DD-RSH-CAM run on Cs3SO4H (space group P-43m) finished: calculated smallest direct gap = 6.038 eV
HSE run on LiScPtSn (space group F-43m), +3% biaxial strain in the (001) plane finished: calculated smallest direct gap = 1.585 eV
LDA (VWN) run on SiTe (silicon monotelluride) (space group Cmc21, #36), (010)-plane biaxial strain: -1% finished: calculated smallest direct gap = 0.293 eV
r2SCAN+D3(BJ)-ATM run on RbBrF6 (rubidium hexafluorobromate(V)) (space group R-3m, #166), (10-10)-plane biaxial strain: +3% finished: calculated smallest direct gap = 4.267 eV
HSE run on ordered Sc0.2Ga0.8N (space group I-4m2, #119) finished: calculated smallest direct gap = 3.233 eV
r²SCAN run on ordered Ba0.8Ca0.2S (space group R-3m, #166) finished: calculated smallest direct gap = 2.752 eV
DD-PBE0 run on ordered Mg0.5Hg0.5S0.75Se0.25 (space group P3m1, #156) finished: calculated smallest direct gap = 1.293 eV
GW (G0W0@r2SCAN) run on ordered Si0.75Ge0.25O2 (space group Pmmm, #47) finished: calculated smallest direct gap = 7.196 eV
RS-DDH run on B4 magnesium selenide finished: calculated smallest direct gap = 4.117 eV [measured: MgSe (zincblende, F-43m): band gap = 4.0 eV]
GGA-PBEsol run on ordered Sn0.125Ge0.125Si0.75 (space group Pmm2, #25), pressurized to 4 GPa (remark: doubtful: the gap is so narrow that the bands may be crossed or inverted) finished: calculated smallest direct gap = 0.181 eV
HSE run on FeHfIrTl (space group F-43m, #216) (remark: doubtful) finished: calculated smallest direct gap = 0.420 eV
WC run on AlBLi2S4 (space group I-4, #82) finished: calculated smallest direct gap = 2.888 eV
HSEsol run on LaLuO3 (space group Pnma), +2% uniaxial strain along [100] finished: calculated smallest direct gap = 6.205 eV [measured: unstrained LaLuO3 (perovskite, Pnma): optical gap = 5.6 eV]
HSE run on wurtzite gallium(III) phosphide, (11-20)-plane biaxial strain: -2.25% finished: calculated smallest direct gap = 1.968 eV [measured: GaP (P63mc): band gap = 2.19 eV (nanostructure, film, 10 K, photoluminescence excitation)]
EV93 run on As2Ca3P (space group P-62m, #189), ε_[0001] = +0.75%, uniaxial (remark: doubtful: the gap is so narrow that the bands may be crossed or inverted) finished: calculated smallest direct gap = 1.214 eV
DFT-LDA run on AlBN2 (space group R3m) finished: calculated smallest direct gap = 3.974 eV